Calculated properties

WSeTe, ultrathin sheet by PBE → average two-dimensional elastic modulus E_2D 100.5 N/m
Nb2TiVO8 (Cm, No. 8) by r2SCAN → magnetic moment per atom 0.17 Bohr magnetons per atom
Hf2S (P6_3/mmc, No. 194), -1.6% biaxial strain parallel to (0001) by SevenNet-l3i5 (machine-learned potential) → cell volume per atom 19.2 Å^3/atom
RuCoSi4 (R-3m, No. 166), at 3 GPa by PBEsol → a-axis length 3.722 Å, lattice parameter c 20.11 Å, mass density 5.623 g cm⁻³, average nearest-neighbor distance 2.290 Å, d_min(Si–first shell) 2.239 Å, distance from silicon to the furthest atom in its first coordination sphere 2.713 Å
K2As2SnS6 (P-3, No. 147), +0.75% [11-20] uniaxial strain by r2SCAN → computed energy gap 1.59 eV; vs expt.: K2As2SnS6 (P-3): optical gap 1.89 eV (at an unstated temperature, by diffuse reflectance, on a powder)
TiMo3Al2C2 (P3m1, No. 156), +2% [0001] uniaxial strain by PBEsol → mean transverse normal strain -0.539 %
InSbSeTe2, ultrathin sheet by PBE (remark: without LO-TO splitting) → highest Γ-point phonon frequency 176 cm^-1
CuSn3O4, sheet by r2SCAN (remark: doubtful) → E_vac − E_F 4.98 eV
NaSr2CBr (P4mm, No. 99) by PET-MAD-S 1.6 (machine-learned potential) → lowest zone-center optical phonon frequency (negative if imaginary) 46.33 cm^-1
Y6ScGaN8 (P2/m), -1.2% biaxial strain in the (001) plane by PBEsol (remark: doubtful: the gap is so narrow that the bands may be inverted) → conduction-band effective mass 0.16 m₀
zinc-blende CdSe (F-43m, No. 216) by PBE → E_f -0.58 eV/atom; vs expt.: CdSe (wurtzite, P63mc): formation enthalpy -34.6 kcal/mol (298 K)
K2PbSnBr6 (P4/m, No. 83), at 4 GPa by LDA → computed E_g^dir 0.361 eV
ordered Ni2Sn0.5Si0.5 (P-6m2, No. 187) by PBEsol → E_f -0.32 eV/atom
ZrTiS2Se2 (P3m1), -4.5% biaxial strain in the (0001) plane by optB88-vdW → energy relative to the unstrained structure 42.15 meV atom⁻¹, mean in-plane stress (negative in compression) -7.087 GPa
Na2O (Pn-3m, No. 224), at 2 GPa by HSEsol → computed energy gap 1.88 eV
WMo2O6 (P3m1) by rev-vdW-DF2 → mass density 7.612 g cm⁻³, average nearest-neighbor distance 2.041 Å, a-axis length 2.823 Å, lattice parameter c 14.92 Å, O-site bond length averaged over the 3 nearest neighbours 2.041 Å
Ta3VO10 (Pm, No. 6), at 2.5 GPa by HSE06 → computed E_g^dir 3.119 eV
MnCdSb2S2 (Pm, No. 6) by SCAN → magnetic moment per atom 0.47 Bohr magnetons per atom
AgCuCl2 (P4/mmm, No. 123) by PBEsol (remark: doubtful: it includes the strain energy of another functional's geometry) → E_f -0.26 eV/atom
zinc-blende SiGe (F-43m), at 4 GPa by GFN1-xTB (tight binding) → computed energy gap 0.24 eV; vs expt.: Si0.5Ge0.5 (alloy, amorphous): optical gap 1.43 eV (film, hydrogenated a-Si,Ge:H, about 50 at.% Ge, magnetron sputtered, Tauc plot)
TaNbRu2 (P4/mmm), -3.6% biaxial strain in the (001) plane by AM05 → mean in-plane stress (negative in compression) -12.49 GPa
Zn8S2Se3Te3 (Pm, No. 6) by PBE → cell volume per atom 24.9 Å^3/atom
Cd2TeS (P-4m2) by PBE → lowest zone-center optical phonon frequency (negative if imaginary) 42.20 cm^-1
NaMgHBr2 (Pmmm, No. 47) by PW91 → harmonic mean of the directional hole effective masses 1.207 m₀